First-principles data

At the LDA+U level, chromium selenide bromide (C2/m, monoclinic) (120-degree spiral spin configuration) shows a theoretical E_g of 0.77 eV.
At the hybrid DFT (HSE06) level, BaGe2O6Pb (Fm-3m, cubic) (cell parameters taken from SrPbGe2O6) shows a theoretical E_g of 1.23 eV.
At the AM05+U level, F2Fe2OSe2Sr2 (I4/mmm, tetragonal) (ferromagnetic) shows a theoretical E_g of 0.89 eV.
At the hybrid DFT (HSE06) level, AlGaSSe2 (P43) shows a theoretical E_g of 3.20 eV.
According to OFR2, BaPtSi (P213, cubic) (cell parameters taken from BaRhSi) has a theoretical E_g of 0.00 eV.
At the HSE06+D3 level, MgO2Sn (Imma, orthorhombic) (cell parameters taken from CdSnO2) shows a theoretical E_g of 2.57 eV.
According to hybrid DFT (HSE06), CdHgZn2S4 (I-42m) has a theoretical E_g of 2.04 eV.
At the hybrid DFT (HSE06) level, UPdGe (P-62m) shows a theoretical E_g of 0.00 eV.
At the B3PW91 level, CdN3TaZn (Cm, monoclinic) shows a theoretical E_g of 3.01 eV.
At the rMS-RPBEl level, Ti9Al3C2N (P-3m1) (-2.4% biaxial strain in the (10-10) plane) shows a theoretical E_g of 0.00 eV.
At the hybrid DFT (HSE06) level, BiIn2Ni6SbSn4 (P1, triclinic) shows a theoretical E_g of 0.00 eV.
According to PBE0, C2H6Se6 (P21/c, monoclinic) (under 2 GPa pressure) (remark: doubtful) has a theoretical E_g of 1.09 eV.
According to PBE0, CuRhSe4Sn (Imma, orthorhombic) has a theoretical E_g of 1.56 eV.
According to DFT-LDA, CaO12Sr3 (C2, monoclinic) has a theoretical E_g of 2.14 eV.
According to HSEsol, NbPdSe6Ta (Cm, monoclinic) has a theoretical E_g of 0.00 eV.
According to AM05, K2Mo2O8Pb (R-3m, rhombohedral) (cell parameters taken from Tl2PbMo2O8) has a theoretical E_g of 3.43 eV.
At the PBEsol+DMFT level, Fe3MnNi12 (P4/mmm, tetragonal) shows a theoretical E_g of 0.00 eV.
According to DFT (PBEsol), AuCaIn (Pnma, orthorhombic) (under 4 GPa pressure) has a theoretical E_g of 0.00 eV.
At the hybrid DFT (HSE06) level, MgSn2Se3 (C2/m) (Immm order) shows a theoretical E_g of 0.43 eV.
As measured, Ca2MgSi2O7 (P-421m) has an optical gap of 7.0 eV (roughly, between 10 K and room temperature, from the excitation spectra of Eu²⁺). According to TM, dicalcium magnesium disilicate (P-421m, tetragonal) has a theoretical E_g of 4.43 eV.
At the hybrid DFT (HSE06) level, As2Sn2Te5 (P-3m1, trigonal) (remark: doubtful) shows a theoretical E_g of 0.27 eV.
According to hybrid DFT (HSE06), AsCuLiRb (P21/m, monoclinic) (biaxially strained by +2% in the (001) plane) has a theoretical E_g of 1.24 eV.
At the r2SCAN+D3(BJ) level, InNbS3 (P21/m, monoclinic) (biaxially strained by -1% in the (100) plane) shows a theoretical E_g of 0.00 eV.
According to DFT (PBEsol), PbRhSc3SiY3 (P-6, hexagonal) has a theoretical E_g of 0.00 eV.